ordered Hf₀.₅Ti₀.₅O₂ (space group I4₁/a) / SevenNet-l3i5 (machine-learned potential) / formation energy -3.27 eV per atom; vs experiment: HfTiO4 (orthorhombic alpha-PbO2 type, disordered, Pbcn): formation enthalpy -2034 kJ/mol (powder, 298 K, oxide-melt solution calorimetry with tabulated oxide enthalpies)